DFT results

Crystal & Symmetry & System & Functional & Remark & Result & measured \\
\hline
CF3 adsorbed on bare Rh(111) & - & coverage 1.01 per nm², intact & r2SCAN+rVV10 & - & deformation energy of the surface 0.08 eV; deformation energy of the adsorbate 0.32 eV; interaction energy between the deformed adsorbate and the deformed surface -2.82 eV; nonlocal dispersion contribution to the adsorption energy -0.26 eV; adsorption-induced change in zero-point energy 0.02 eV; maximum harmonic frequency of the adsorbate 1014 cm⁻¹ & - \\
α-quartz O$_2$Si & - & Zr on the Si site paired with an O self-interstitial (Zr$_{\mathrm{Si}}$–O$_{\mathrm{i}}$), charge 0, atom: O with 1 O at 1.52 Å, 1 Si at 1.68 Å and 1 Zr at 2.17 Å, bonded to the defect's own O & r2SCAN ΔSCF & such values missed their lab check & O 1s binding energy shift with respect to the pristine bulk 1.41 eV; O 1s BE shift due to initial-state effects, relative to the perfect lattice 2.26 eV; final-state relaxation contribution to the O 1s BE shift from the perfect-lattice value -0.85 eV & - \\
free-standing (011) slab of polar orthorhombic (Pca21) ZrO$_2$ with 8 cation layers & - & polar axis: c, cell: 1x2 (76 Å²), positive face: F⁻ added, negative face: F replaces O, 3 of each per cell & r2SCAN+rVV10 & not checked against measurements; it may have no barrier to the lower form; only metastable & expansion (+) or contraction (−) of the 7–8 cation layer spacing relative to bulk (numbering starts at the face the polarization points toward) -5.9 % & - \\
electron-impact fragmentation of FeH(CO) gas into the anion FeH⁻ and the cation CO⁺ & - & - & PBE0-D3(BJ)//ωB97X-D3(BJ) & not checked against measurements & thermochemical reaction threshold ΔE(0 K) 14.75 eV & - \\
plasma-free ALD of iridium on (111)-oriented iridium using cyclopentadienyliridium dicarbonyl and then H$_2$ & - & doses: 10 Pa for 2 s then 100 Pa for 10 s, with 5 s purges & a mean-field microkinetic model on r2SCAN+rVV10//rev-vdW-DF2 (worse than guessing on published processes) & this model missed its lab check; the precursor already loosens a ligand as it lands; the model has no sink for the precursor's carbon, so any that stays limits growth; self-limited growth & net number of Ir atoms deposited per unit area per cycle at 300 °C 2.4 atoms/nm²; net number of Ir atoms deposited per unit area per cycle at 400 °C 4.2 atoms/nm² & - \\
4H-SiC (P63mc) at a substitutional As doping level of 3.8×10²⁰/cm³ (0.781% of C lattice sites) & - & dopants: neutral and periodic, site: hexagonal, neighbors: 4 Si, lattice: undoped r2SCAN, site symmetry: 3m, SOC: off & r2SCAN & not checked against measurements; another form is close in energy, and other methods may prefer it & rms electron–defect scattering matrix element of the dopant multiplied by supercell volume Ω, for q = 1.18 Å⁻¹ at 0.00 eV from the conduction band edge 130 eV Å³ & - \\
polar orthorhombic (Pca21) Hf$_{0.5}$Zr$_{0.5}$O$_2$ with Fe on 12.5% of the cation sites and compensating vacancies on 3.12% of the O sites & - & at zero stress, one Hf$_{14}$Zr$_{14}$Fe$_4$O$_{62}$ SQS realization, spatially uniform switching, roles of polar and spacer layers exchanged & r2SCAN & not checked against measurements; an electronic state is unsure & energy barrier to polarisation reversal, ΔE$_b$ 70.2 meV per formula unit; reaction energy of polarization switching, E$_{final}$ − E$_{initial}$, without dopant rearrangement 44.9 meV per formula unit; half the switched polarization along c 42.1 μC/cm2 & - \\
non-crystalline HfO$_2$ with 6.7 surface OH groups per square nanometer & - & reaction O-H* + Hf(MeCp)2Me2 → O-Hf(MeCp)2Me* + CH4 (Hf(MeCp)2Me2 = dimethylbis(methylcyclopentadienyl)hafnium) at a full inhibitor layer of bis(dimethylamino)dimethylsilane (bound by SiMe2(NMe2)2 + H* → SiC4H12N* + C2H7N; 1.7 per nm²), less one molecule per cell,, surface cell area 1.19 nm², p = 10 Pa & transition-state theory on rev-vdW-DF2//r2SCAN+rVV10 & not checked against measurements; one patch of a glass that a learned potential made; with estimated vibrations & Arrhenius activation energy of the reaction from the adsorbed state at 250 °C 1.00 eV; log10(k/s⁻¹) from the adsorbed state at 250 °C 1.9; log10 of the rate constant of the reverse reaction in s⁻¹ at 250 °C -8.0; activation energy from the local Arrhenius slope for gaseous product desorption at 250 °C 0.14 eV; log10 k in s⁻¹ for the product desorption step at 250 °C 11.6; log10 of the reactive uptake coefficient at 250 °C -6.4 & - \\
gaseous RuOF2⁻ & - & doublet, anion of: difluorooxoruthenium & PBE0-D3(BJ)//ωB97X-D3(BJ) & - & ΔE$_{el}$(doublet → quartet) 0.18 eV & - \\
Al & Fm-3m, No. 225 & free-standing (111) nanofilm (thickness 1.15 nm), 5 atomic layers thick, top surface covered by an ordered fluorine overlayer at 7.3 atoms nm⁻² & PBEsol on rescaled r2SCAN geometries & - & density of states at the Fermi energy per conductor atom 0.444 states/(eV atom) & - \\
a-Ga-Zn-O (cation ratio Ga:Zn = 1:2) & - & O atom (bonded to 1 Ga and 2 Zn; to 1 Ga and 3 Zn without the defect; 2.98 Å from the defect) at interstitial H (charge -1; as a hydroxyl; nearest metals Ga at 2.3 Å, Zn at 2.4 Å, Ga at 2.7 Å, Ga at 2.8 Å and Zn at 2.9 Å) & LAK on r2SCAN geometries & such values missed their lab check; a learned potential made the glass; metals trap two of the electrons, and in HSE06 such forms are almost never as stable as charge +1 & NQCC C_Q for ¹⁷O 4.70 MHz & - \\
decomposition of chemisorbed or physisorbed SiClI$_2$ to surface-bound SiI$_2$ and Cl on Ni/Si-terminated NiSi(111) & - & - & harmonic transition-state theory on RPBE//rev-vdW-DF2 & the surface itself rearranges; a bond is so stretched that an adsorbate may be little more than its pieces & log₁₀(k_−1/s⁻¹), reverse step, per site with θ = 1 for each reacting adsorbate, T = 300 °C 4.4 & - \\
D022 Al3Ti & I4/mmm & (111) top surface, current along [1-10], single crystal with fully diffuse surfaces, D022 structure & r2SCAN + a Boltzmann size-effect model & not checked against measurements; its bulk resistivity comes from a calculation that missed its lab check & ρ(295 K) of a square wire, w = h = 5 nm 27.0 μΩ cm; ρ(295 K) of a square wire, w = h = 10 nm 18.1 μΩ cm; ρ(295 K) of a square wire, w = h = 20 nm 13.5 μΩ cm & - \\
gas-phase reaction HfEtCl3 → HfEtCl2 + Cl & - & - & ωB97M(2)//PBE0-D3(BJ) & not checked against measurements & reaction enthalpy for bond cleavage at 298 K 526.1 kJ/mol & - \\
Mg-Nb codoped zincblende GaN with 25% and 12.5% of the cations replaced, respectively & - & zero external stress, random alloy modelled by one Ga$_{30}$Mg$_{12}$Nb$_6$N$_{48}$ SQS & HSE06 on r2SCAN+rVV10 geometries & this method missed its lab check & theoretical band gap (counting any defect levels) 2.18 eV & - \\
rhombohedral AlLaO$_3$ & R-3c, No. 167 & N on the O site (N$_{\mathrm{O}}$), charge +3, atom: O with 1 N at 1.51 Å, 1 Al at 1.96 Å and 3 La at 2.47 to 2.85 Å, 1.5 Å from the defect & r2SCAN & - & ground-state Bader charge of O -0.99 e; Bader charge difference Δq of O (defective minus pristine crystal) 0.56 e & - \\
C$_2$H$_5$* → C$_2$H$_4$* + H* on Al-terminated θ-CuAl$_2$(001) with 10.9 O/nm² preadsorbed & - & lateral cell area: 1.46 nm² & RPBE//rev-vdW-DF2 & the surface itself rearranges; the layer rearranges into a higher form than its reference, and a lower one may exist; the layer has a lower arrangement that the search missed; may include a further rebuilding of the surface & activation energy of the reverse reaction from the separately adsorbed products 0.13 eV & - \\
Ru & P6$_3$/mmc, No. 194 & Sn_Ru at the unstable stacking fault along the 1/3[1-100] slip path on (0001) & RPBE on r2SCAN geometries & not checked against measurements; the reference site may not be converged & segregation energy at the site closest to the fault plane (negative = bound) -0.764 eV & - \\
As$_2$Ti & Pnnm, No. 58 & r2SCAN-relaxed structure, c < a < b & LAK & - & ρ₀λ product along a (constant mean free path approximation) 116 ×10⁻¹⁶ Ω m²; resistivity–mean free path product for transport along b, constant-λ approximation 42.4 ×10⁻¹⁶ Ω m²; ρλ along the c axis at constant λ 58.2 ×10⁻¹⁶ Ω m²; ρ·λ (constant-MFP model, with ρ taken as 3/Tr σ) 60.7 ×10⁻¹⁶ Ω m² & - \\
single N-for-O substitution in an amorphous oxide with cation composition In:Ga:Zn = 2:1:1 & - & O site originally coordinated by two Ga (1.86, 1.90 Å) and one In (2.05 Å), Fermi level at the CBM, referenced to ½N$_2$ and ½O$_2$ & r2SCAN & a learned potential made the glass; not checked against measurements, and a related check on crystals missed; a single hole may be bound too weakly; one site in one model & formation energy in charge state 0 4.32 eV & - \\
the gas-phase reaction Mo(cyclo[CH2CHCHCHCHCHCH])(CO)2 + SiH3NHSiH3 → MoH(cyclo[CH2CHCHCHCHCHCH])(N(SiH3)2)(CO)2 & - & second reactant: a molecular model of an imide bridge; surface modeled: silicon nitride & transition-state theory with Eckart tunneling on PW6B95-D3(BJ)//ωB97X-D3(BJ) & not checked against measurements & log10(k$_∞$/cm³ molecule⁻¹ s⁻¹) at 100 °C -16.5; log10(k$_∞$/cm³ molecule⁻¹ s⁻¹) at 200 °C -16.4; log10(k$_∞$/cm³ molecule⁻¹ s⁻¹) at 300 °C -16.3; log10(k$_∞$/cm³ molecule⁻¹ s⁻¹) at 400 °C -16.2 & - \\
amorphous 1:1:2 indium-gallium-zinc oxide & - & In atom (bonded to 6 O; 2.87 Å from the defect) at interstitial H (charge +1; as a hydroxyl; nearest metals Zn at 2.3 Å, Zn at 2.5 Å, Ga at 2.5 Å, In at 2.9 Å and Ga at 3.0 Å) & LAK on r2SCAN geometries & such values missed their lab check, which had only other elements; a learned potential made the glass & ¹¹⁵In NMR quadrupolar coupling parameter C_Q -255 MHz & - \\
dissociative electron ionisation of an isolated ZrHCl$_3$ molecule into ZrCl$_3$⁺, atomic hydrogen and 2 outgoing electrons & - & - & PBE0-D3(BJ)//ωB97X-D3(BJ) & not checked against measurements & thermochemical reaction threshold ΔE(0 K) 10.61 eV & - \\
B$_4$C$_3$Ni$_4$Y$_3$ & I4/mmm, No. 139 & - & r2SCAN & - & lattice parameter a 3.552 Å; lattice constant c 25.441 Å & a = 3.558, c = 25.639 Å (diffraction) \\
SiCl$_4$ on an AlN(0001) slab with OH on three out of four top Al atoms and H$_2$O on the others & - & associative (non-dissociative) adsorption at 1.00 nm⁻² & r2SCAN+rVV10 & partly dissociated, with a bond stretched by over 18%; the slab has an unscreened polarization field; the surface is metastable, as it has a lower form; a bond of the surface opens & shortest adsorbate–surface Si–O distance 1.61 Å; shortest H-bond distance r(H···Cl), surface O-H donor 1.89 Å; largest-magnitude change in Si-Cl bond length on adsorption (signed) 0.365 Å & - \\
oxygen vacancy near the a-Al$_2$O$_3$/β-Ga$_2$O$_3$(-201) interface & - & within non-crystalline Al$_2$O$_3$, 1.1 Å from interface no. 1 & HSE06 & one site in one model; a metastable level; a lower structure may be missing; this method missed its lab check & ε(+2/+1) above the β-Ga$_2$O$_3$ valence band maximum 3.82 eV & - \\
a-In-Zn-O (cation ratio In:Zn = 1:3) & - & O atom (bonded to 4 Zn; 3.02 Å from the defect) at an O vacancy holding one H (charge -1; as H on metal; the missing O was bonded to 4 Zn; nearest metals Zn at 1.3 Å, Zn at 1.7 Å, Zn at 1.7 Å, Zn at 2.8 Å and In at 3.3 Å) & r2SCAN & not checked against measurements; a learned potential made the glass; it may ionize in a larger cell; metals trap two of the electrons, and in HSE06 such forms are almost never as stable as charge +1; includes a lasting rearrangement of the glass; without the cell's charged background, about 0.2 eV higher per unit of positive charge; with the core hole its sign may differ & initial-state O 1s core-level binding energy shift relative to the O average in the defect-free film -0.16 eV; O 1s BE shift (initial state only, same atom, defective minus pristine) -0.35 eV & - \\
Sc(cyclo[CCHCHCHCH])Cp2 adsorbed on Al/Sc-terminated Al3Sc(111) & - & - & RPBE//rev-vdW-DF2 & the same calculation in rev-vdW-DF2 missed its lab check; the surface itself rearranges & formation energy, ΔE$_{form}$, using solid Sc, CH$_4$ gas and H$_2$ gas as references 17.14 eV & - \\
dissociative (e,2e) reaction of gas-phase PtO yielding Pt⁺ and atomic O & - & - & r2SCAN-D4//ωB97X-D3(BJ) & not checked against measurements; includes a large, rough spin-orbit shift & thermochemical reaction threshold ΔE(0 K) 13.81 eV & - \\
H interstitial in amorphous In-Zn-O (In:Zn = 2:1) & - & realization no. 8 of the 168-atom cell, electron chemical potential at the CBM, atomic reference ½H$_2$ & HSE06 (relaxed in HSE06) & a learned potential made the glass; not checked against measurements; corrected for the glass's own relaxation & formation energy at the most stable site in charge state +1 -1.55 eV & - \\
interstitial Sn in a-SiCN:H with 39 at.% H & - & Fermi level in the centre of the gap & PBEsol on r2SCAN geometries & not checked against measurements; the glass is a bond-switching model; no lower charge was tried & energetically favoured charge state 0.00 e & - \\
rearranged OH-terminated amorphous InGaZnO$_4$ with 1.7 OH/nm² replaced by Cl & - & removal of one surface atom as ZnCl2(g), A = 1.16 nm² per surface cell & HSE06//r2SCAN+rVV10 & not checked against measurements; an upper bound; one patch of a glass that a learned potential made & ΔE$_{removal}$ at the most favorable site found, with any ligands drawn from the surface 3.66 eV & - \\